| crystal | space group | case | method | mean atomic volume [Å³/atom] | measured |
|---|---|---|---|---|---|
| ZnSiO3 | R32 | +4.5% uniaxial strain along [11-20] | MACE-MPA-0 (machine-learned potential) | 9.3 | unstrained ZnSiO3 (C2/c): volume 11.05 Å³/atom (diffraction) |
| cubic SrSnO3 | Pm-3m | +1% uniaxial strain along [111] | PET-OMat-S+D3(BJ) (machine-learned potential) | 13.7 | unstrained SrSnO3 (Pnma): volume 13.07 Å³/atom (diffraction) |